HSE06 gives Be2Zn3SSe4 in R3m an enthalpy of formation of -0.85 eV/atom.
SevenNet-l3i5 (machine-learned potential) gives PbRu2S6 in P-31m an enthalpy of formation of -0.29 eV/atom.
HSE06 predicts that monoclinic Cu2SiS3 (at 5 GPa) has a theoretical energy gap of 2.67 eV. When Cu2SiS3 (Cc) at ambient pressure is measured, the band gap is 2.56 eV (powder).
GGA-PBEsol predicts that ScBi2FeO6 in R-3 (on the lattice of TiBi2FeO6) has a density of states within about 0.2 eV of the Fermi energy of 0.455 states/eV per atom and a spin polarisation in the vicinity of the Fermi level of -99.94 %.
rMS-RPBEl predicts that ordered Sn0.75Ge0.25 in I-42d (on the lattice of InSn3) has a density of states within about 0.2 eV of the Fermi energy of 0.530 states/eV per atom.
SCAN predicts that CsIrF6 in R-3m (+1.5% uniaxial strain along [0001]) (remark: doubtful: the average over energy may be far from the value at the Fermi level itself, and can even change the other way) has a density of states within about 0.2 eV of the Fermi energy of 0.652 states/eV per atom.
GGA-PBEsol gives Li2PbPH in Cmcm an enthalpy of formation of -0.24 eV/atom.
HSE06 gives Mg2CuAlSe4 in I-42m a theoretical energy gap of 2.75 eV.
PET-OMAD-S (machine-learned potential) gives Sn2Mg2SeTe3 in R-3m an elastic stiffness coefficient c44 of 38.07 GPa, a VRH Poisson's ratio of 0.267, a polycrystalline longitudinal sound velocity of 3.773 km/s, a v_t (polycrystal) of 2.128 km/s and a θ_D from elastic constants of 235.0 K.
GGA-PBEsol gives V3Co4Si in Pmmm a magnetic moment of 0.78 Bohr magnetons per atom.
MACE-MPA-0 (machine-learned potential) gives MgZnAl4Se8 in R3m (remark: without LO-TO splitting) a highest phonon wavenumber at q = 0 (without LO–TO splitting) of 339 cm^-1.
r²SCAN predicts that ScAl2Ga6 in P6/mmm has an enthalpy of formation of -0.07 eV/atom.
rSCAN gives ordered Cd0.8Zn0.2S in I-4m2 a theoretical min. direct gap of 1.627 eV.
PET-OMat-S (machine-learned potential) gives Ti5WRu4 in P4/mmm a Hill shear modulus of 94.04 GPa, an isotropic Young's modulus in the Voigt–Reuss–Hill (VRH) scheme of 244.5 GPa, an elastic stiffness coefficient c11 of 357.9 GPa, an elastic stiffness coefficient c12 of 130.1 GPa, an elastic stiffness coefficient c13 of 124.2 GPa and an elastic stiffness coefficient c33 of 360.2 GPa.
HSE06 predicts that TiRuSi in Pnma (-2% uniaxial strain along [010]) has an atomic volume of 14.2 Å³/atom. Experimentally, unstrained TiRuSi (Ima2) has a volume of 14.16 Å³/atom (diffraction).
HSE06 gives YAgSe2 in C2/m (+1.5% biaxial strain in the (100) plane) a theoretical min. direct gap of 2.794 eV.
HSE06 gives Ru2FeNiAl4 in P4mm (remark: doubtful: the k-mesh, or the interpolation on it, may be too coarse) a density of states within about 0.2 eV of the Fermi energy of 0.211 states/eV per atom and a spin polarisation in the vicinity of the Fermi level of 6.26 %.
GGA-PBEsol predicts that Li2TlGaSe4 in I-42m (+3% shear strain between [001] and [110]) has an electron effective mass m* of 0.12 m_0.
MVS predicts that Ti4CrPt3 in P4/mmm has a density of states within about 0.2 eV of the Fermi energy of 0.995 states/eV per atom.
v2-sregTM gives V3Se2Te4 in P-6m2 a magnetic moment of 0.33 Bohr magnetons per atom.
Stillinger-Weber (force field) predicts that Zn3Hg2S4Te in Imm2 (+1.6% biaxial strain in the (001) plane) has an atomic volume of 23.7 Å³/atom.
vdW-DF-cx predicts that Hf2ZrSiS8 in P-42m (remark: doubtful: it includes the strain energy of another functional's geometry) has an enthalpy of formation of -1.38 eV/atom.
WC predicts that α-AgGaO2 in R-3m (remark: doubtful) has a hole eff. mass (directional harmonic avg.) of 0.656 m_0.
PET-OMat-S (machine-learned potential) predicts that Hg3S2Se in P63mc has an enthalpy of formation of -0.14 eV/atom.